First-principles data

* V3B2 (P4/mbm, #127), biaxial ε∥ = -0.8%, (001) plane: DFT-r2SCAN average volume per atom 9.7 Å3/atom [experimental value: unstrained V3B2 (P4/mbm): volume = 10.02 Å³/atom (diffraction)]